Compound & Space group & lab value & Method & Remark & Volume [Å³/atom] \\
\hline
Ba6BiB3S12 & P21/c & volume = 25.68 Å³/atom (293 K, diffraction) & revPBE+D3 & - & 24.8 \\
Rh2Si & Pnma & - & DFT-HSE06 & - & 12.9 \\
Tl6SI4 & P4/mnc & volume = 36.69 Å³/atom (293 K, diffraction) & DFT-PBEsol & - & 35.6 \\
CaTe2O5 & P21/c & volume = 16.87 Å³/atom (293 K, diffraction) & BLYP & - & 19.7 \\
L12 FeNi3 & - & volume = 11.14 Å³/atom (diffraction) & LAK & - & 11.6 \\
defect chalcopyrite zinc gallium selenide & - & - & B3LYP & - & 25.9 \\
rock-salt uranium monoxide & - & volume = 14.89 Å³/atom (diffraction) & DFT-PBEsol & - & 13.8 \\
nickel sulfate & Cmcm & volume = 10.68 Å³/atom (diffraction) & HSE06+D3 & D3 may have made this false & 10.5 \\
7M-calcium pyrotantalate & - & Ca2Ta2O7 (Fd-3m): volume = 12.67 Å³/atom (diffraction) & DFT-HSE06 & - & 12.9 \\
lithium hydroxide & P4/nmm & volume = 9.08 Å³/atom (diffraction) & PET-OMATPES (a learned potential that was trained on r2SCAN), at its own relaxed structure and not DFT's & - & 8.5 \\
copper diphosphide & P21/c & volume = 16.14 Å³/atom (diffraction) & B3LYP & - & 17.2 \\
platinum manganese & P4/mmm & volume = 14.66 Å³/atom (diffraction) & MS2 & - & 14.3 \\